First-principles data

Q: What does r2SCAN+D4 give for Ga3AlN3Sb (Cm) (+2.4% biaxial strain in the (001) plane, other dimensions held)?
A: The density of states within about 0.2 eV of the Fermi level is 0.021 states/eV per atom, the energy relative to the unstrained cell is 15.31 meV/atom and the mean in-plane stress, positive in tension is 6.751 GPa.

Task: estimate the HSE result for PdCu3 (No. 194).
Answer: density of states within about 0.2 eV of the Fermi level 0.240 states/eV per atom

Q: What does r²SCAN give for WC-type niobium(III) nitride (No. 187)?
A: The density of states within about 0.2 eV of the Fermi level is 0.089 states/eV per atom, the shear modulus (Hill average) is 227.2 GPa, the Young's modulus (Hill average) is 555.1 GPa, the elastic constant C11 is 602.7 GPa, the elastic constant C12 is 215.9 GPa and the elastic constant C13 is 138.3 GPa.
Measurements on NbN (hexagonal epsilon-NbN, P63/mmc) find a shear modulus of 200.5 GPa (ceramic, 300 K, ultrasonic interferometry). Measurements on NbN (ε, hexagonal, P63/mmc) find a Young's modulus of 480 GPa.

Task: estimate the HSE result for CaTi2Ir2 (No. 139).
Answer: density of states within about 0.2 eV of the Fermi level 0.574 states/eV per atom

Q: What does GGA-PBEsol give for VGeSb (No. 107) (on the lattice of VGeAs)?
A: The density of states within about 0.2 eV of the Fermi level is 0.419 states/eV per atom and the mean Fermi velocity is 3.452 10⁵ m/s.

Q: What does GGA-PBEsol give for ThCr2Si2-type BaRh2As2?
A: The density of states within about 0.2 eV of the Fermi level is 0.640 states/eV per atom, the Drude plasma energy (mean over directions) is 4.143 eV, the Drude plasma energy (in the basal plane) is 4.088 eV, the Drude plasma energy (along c) is 4.252 eV, the resistivity times mean free path, ρλ (mean over directions) is 14.39 10⁻¹⁶ Ω m² and the resistivity times mean free path, ρλ (in the basal plane) is 14.35 10⁻¹⁶ Ω m².

Task: estimate the HISS result for Zr2VC (No. 187) (on the lattice of Zr2TiC).
Answer: density of states within about 0.2 eV of the Fermi level 0.590 states/eV per atom

Q: What does r2SCAN+SOC give for Au5Ni (No. 123)?
A: The density of states within about 0.2 eV of the Fermi level is 0.417 states/eV per atom.

Q: What does MS2 give for HfTiInAl (No. 99)?
A: The density of states within about 0.2 eV of the Fermi level is 0.767 states/eV per atom and the mean Fermi velocity is 3.410 10⁵ m/s.

Task: estimate the GGA-PBEsol result for Al2TaC3 (No. 164).
Answer: density of states within about 0.2 eV of the Fermi level 0.304 states/eV per atom

Q: What does GGA-PBEsol give for Sc2CoIn (No. 123) (-1.5% biaxial strain in the (100) plane, other dimensions held)?
A: The density of states within about 0.2 eV of the Fermi level is 0.519 states/eV per atom, the mean Fermi velocity is 4.155 10⁵ m/s, the spin polarisation near the Fermi level is 5.84 % and the largest spin moment on one atom is 0.745 μB.

Q: What does HSE12s give for D019 Ti3Sn (No. 194)?
A: The density of states within about 0.2 eV of the Fermi level is 0.844 states/eV per atom.

Q: What does r²SCAN give for Sc4PAsBiSb (No. 10)?
A: The density of states within about 0.2 eV of the Fermi level is 0.185 states/eV per atom.

Q: What does HSE give for Ti4NbCo (No. 123) (+4.5% shear strain between [001] and [100])?
A: The density of states within about 0.2 eV of the Fermi level is 0.760 states/eV per atom, the spin polarisation near the Fermi level is -7.35 %, the largest spin moment on one atom is 1.683 μB, the energy relative to the unstrained cell is 7.669 meV/atom and the shear stress is 3.234 GPa.

Task: estimate the DFT-LDA result for CuInSb (Fmmm).
Answer: density of states within about 0.2 eV of the Fermi level 0.375 states/eV per atom

Task: estimate the OFR2 result for Y4PNS2 (No. 10).
Answer: density of states within about 0.2 eV of the Fermi level 0.294 states/eV per atom